MoV₂S₄Se₂ in P3̄m1, no. 164 was studied in rVV10 (remark: without LO-TO splitting), where its top optical phonon equals 379 cm⁻¹.
YSc3 in P63/mmc was studied in HSE06, where its volume equals 27.3 Å³ per atom.
Within r2SCAN, orthorhombic ZrMo₂O₈ ((001) biaxial strain, ε = +1.6%) (remark: without LO-TO splitting) is found to have a top optical phonon of 1014 cm⁻¹.
Ga₃AlN₂P₂ in Amm2, no. 38 was studied in r2SCAN, where its lattice constant a equals 3.508 Å, its lattice constant b equals 7.062 Å, its lattice constant c equals 9.872 Å, its density equals 4.429 g/cm³, its mean distance to the nearest neighbour equals 2.079 Å and its mean distance from Ga to its 4 nearest neighbours equals 2.164 Å.
InAl₃AsSb₃ in R3m, no. 160 was studied in HSE06, where its lowest optical phonon at the zone centre (negative if imaginary) equals 36.31 cm⁻¹.
Within LDA, CsCdBiBr₆ in P312, no. 149 is found to have a bulk modulus of 12 GPa.
Within HSE06, α-CaF₂ is found to have a theoretical smallest direct gap of 9.787 eV. Experiment gives it a smallest direct gap of 11.7 eV (fluorite, single crystal, Γ15-Γ1 interband transition, above exciton peak, reflection spectra).
Within r2SCAN, MnFe₂ in Cmcm, no. 63 (+2.4% biaxial strain in (100), no Poisson relaxation) is found to have a mean distance to the nearest neighbour of 2.439 Å, a shortest distance from Mn to its first shell of neighbours of 2.438 Å and a longest distance from Mn to its first shell of neighbours of 2.505 Å.
In₂Ga₂AsSb₃ in Pm, no. 6 was studied in PET-OMat-S (machine-learned potential), where its bulk modulus equals 42 GPa.
ZrTi₃Ag₄ in P4mm, no. 99 was studied in r2SCAN+rVV10, where its density of states within about 0.2 eV of the Fermi level equals 0.578 states/eV per atom.
La₄C₄S₃O in Cm, no. 8 was studied in LDA (remark: doubtful: it includes the strain energy of another functional's geometry), where its energy of mixing from LaCO and LaCS in the C2/m structure equals 58.05 meV/atom.
Within PET-OMAD-S (machine-learned potential), Ga4AsPSb2 in I-4 is found to have a lowest optical phonon at the zone centre (negative if imaginary) of 67.28 cm⁻¹.
Within r2SCAN, CsNaPdH2 in I4mm (+0.75% biaxial strain in the (001) plane) is found to have a volume of 22.8 Å³ per atom.
Ca3GeO in Imma (+0.75% biaxial strain in the (001) plane) was studied in HSE06, where its theoretical band gap equals 0.60 eV. Experiment gives unstrained Ca3GeO (Imma) a band gap of 0.8 eV (powder, diffuse reflectance).
Within HISS, BeHg₂Te₃ in Cmc2₁, no. 36 is found to have a volume of 29.7 Å³ per atom.
SrIrAs in P6₃/mmc, no. 194 was studied in GAM, where its density of states within about 0.2 eV of the Fermi level equals 0.836 states/eV per atom, its shear modulus (Hill average) equals 29.10 GPa, its Young's modulus (Hill average) equals 76.77 GPa, its elastic constant C11 equals 149.3 GPa, its elastic constant C12 equals 89.93 GPa and its elastic constant C13 equals 33.05 GPa.
SrPdBi₂O₆ in R3, no. 146 was studied in DSH, where its theoretical band gap equals 2.71 eV.
Within PET-OMAD-S (machine-learned potential), SrPtO3 in Cmcm is found to have a bulk modulus of 155 GPa.
HfMo₅ in P4/mmm, no. 123 was studied in HSE06 (remark: without LO-TO splitting), where its top optical phonon equals 288 cm⁻¹.
Within MACE-MPA-0 (machine-learned potential), YCuIn in C2/m, no. 12 is found to have a shear modulus (Hill average) of 28.01 GPa, a Young's modulus (Hill average) of 73.55 GPa, a Poisson's ratio (Hill average) of 0.313, a longitudinal speed of sound in a polycrystal of 3.892 km/s, a transverse speed of sound in a polycrystal of 2.031 km/s and an elastic Debye temperature of 242.2 K.
Within HSE06, MgGa₂GeN₄ in I4̄2m, no. 121 (-1.5% [001] uniaxial strain, lateral dimensions fixed) is found to have a theoretical band gap of 3.52 eV.
Within mBEEF, YPt₆B₂ in P6/mmm, no. 191 is found to have a density of states within about 0.2 eV of the Fermi level of 0.280 states/eV per atom.
AgLi₂LaP₂ in P3̄m1, no. 164 (uniaxial strain ε = -1.5% along [0001]) was studied in HSE06, where its theoretical smallest direct gap equals 0.909 eV, its energy relative to the unstrained cell equals 1.569 meV/atom and its uniaxial stress, positive in tension equals -1.862 GPa.
Within PBEsol, TiCuZn in P4mm, no. 99 is found to have a lowest optical phonon at the zone centre (negative if imaginary) of 94.54 cm⁻¹, a resistivity from phonons at 300 K (in the basal plane) of 21.15 μΩ cm, a resistivity from phonons at 300 K (along c) of 34.50 μΩ cm, an electron-phonon coupling constant λ of 0.614 and an electrons' mean free path at 300 K of 3.664 nm.
Within PBEsol, Zn₅S₂SeTe₂ in Cm, no. 8 ((001) biaxial strain, ε = +1%) is found to have a lowest optical phonon at the zone centre (negative if imaginary) of 49.81 cm⁻¹.
Within PET-OMat-S+D3(BJ) (machine-learned potential), SbSBr in P3m1, no. 156 is found to have a volume of 28.0 Å³ per atom. Experiment gives SbSBr (Pnma) a volume of 26.01 Å³/atom (diffraction).
Cu₂PtAl₃ in Cmmm, no. 65 was studied in PBEsol, where its lowest optical phonon at the zone centre (negative if imaginary) equals 69.54 cm⁻¹.
Sc₃Pb in Pm3̄m, no. 221 was studied in HSE06, where its lowest optical phonon at the zone centre (negative if imaginary) equals 119.2 cm⁻¹.
Within PBEsol, Pb₄CdTeSe₄ in I4/m, no. 87 (remark: doubtful) is found to have a mean electronic relative permittivity of 21.79 and a long-wavelength refractive index (mean over directions) of 4.668.
CrIrSe in Cmcm, no. 63 (in the CrIrTe lattice) was studied in HSE06+D3(BJ), where its theoretical band gap equals 0.00 eV.
Within PBEsol, Fr₂Li₃Br₅ in C2/m, no. 12 is found to have an energy of formation of -1.73 eV per atom.
Within AM05, K₄SeS₃ in P3m1, no. 156 is found to have an energy of formation of -0.88 eV per atom.